ZrSi2 (zirconium disilicide) (space group I4/mmm, tetragonal) was studied in mBEEF, where its atomic volume equals 16.1 Å³ per atom. Experiment gives ZrSi2 (Cmcm) a volume of 16.79 Å³/atom (diffraction). Within HSE, CaSn2 (space group P-3m1, trigonal) (+1.5% [11-20] uniaxial strain) is found to have an atomic volume of 30.6 Å³ per atom. Within r²SCAN, RbNaPtF6 (space group P312) is found to have an atomic volume of 18.4 Å³ per atom. MnNi5P (space group P4/mmm) was studied in HSE12 (remark: doubtful), where its atomic volume equals 11.7 Å³ per atom. Within HSE, Pt2B (space group Pnnm, orthorhombic) is found to have an atomic volume of 13.0 Å³ per atom. Within GGA-PBEsol, CdZrAg (space group P6_3/mmc, hexagonal) is found to have an atomic volume of 19.0 Å³ per atom. Within GGA-PBEsol, Sr2ScNbO6 (space group R-3) is found to have an atomic volume of 12.9 Å³ per atom. Within SCAN+rVV10, Y2TiAlC (space group P4/mmm) is found to have an atomic volume of 20.0 Å³ per atom. Within GGA-PBEsol, ZnSc2SSe3 (space group P1, triclinic) is found to have an atomic volume of 26.2 Å³ per atom. Ca2Os2Ge2C (space group C2/m, monoclinic) was studied in r²SCAN, where its atomic volume equals 18.2 Å³ per atom. Within r²SCAN, LaRuZn (space group P-6m2, hexagonal) is found to have an atomic volume of 21.7 Å³ per atom. Within HSE12, 2H-elemental silicon (-1% [0001] uniaxial strain) is found to have an atomic volume of 19.8 Å³ per atom. As measured, unstrained Si (Fd-3m) has a volume of 20.02 Å³/atom (298 K, diffraction). MgZrZn6 (space group P4/mmm) was studied in MS-B86bl, where its atomic volume equals 16.3 Å³ per atom. GdVO4 (gadolinium orthovanadate) (space group P4/nbm, tetragonal) (-1% [110] uniaxial strain) was studied in GGA-PBEsol, where its atomic volume equals 11.8 Å³ per atom. Experiment gives unstrained GdVO4 (I41/amd) a volume of 13.86 Å³/atom (293 K, diffraction). Within r²SCAN, CaGeN (space group P4/nmm, tetragonal) (+3% [001] uniaxial strain) is found to have an atomic volume of 16.2 Å³ per atom. Ni2Ga2Sn (space group P-3m1, trigonal) (biaxial ε∥ = -3%, (0001) plane) was studied in GGA-PBEsol, where its atomic volume equals 14.6 Å³ per atom. Within PET-MAD-S 1.6 (machine-learned potential), Sc3AlN4 (space group C2/m, monoclinic) is found to have an atomic volume of 10.6 Å³ per atom. Within r²SCAN, MgSbSe2I (space group C2/m) (-0.8% uniaxial strain along [100]) is found to have an atomic volume of 28.3 Å³ per atom. Within TM, Hg3Be3Se4Te2 (space group P3m1, trigonal) is found to have an atomic volume of 24.2 Å³ per atom. Within Stillinger-Weber (force field), CdZn3S2Se2 (space group Pm, monoclinic) is found to have an atomic volume of 22.5 Å³ per atom. Within DFT-LDA, Cu3AsSe3S (space group R3m, rhombohedral) (at a pressure of 4 GPa) is found to have an atomic volume of 18.8 Å³ per atom. Zr3HfAl8 (space group P3m1) was studied in MACE-MPA-0 (machine-learned potential), where its atomic volume equals 17.6 Å³ per atom. Within MACE-MPA-0 (machine-learned potential), Zn3PtSn8 (space group Pm-3m, cubic) is found to have an atomic volume of 25.1 Å³ per atom. 3R-niobium(IV) selenide (-1% [11-20] uniaxial strain) was studied in optB88-vdW, where its atomic volume equals 22.7 Å³ per atom. In experiments on unstrained NbSe2 (R3m), the volume is 21.62 Å³/atom (diffraction).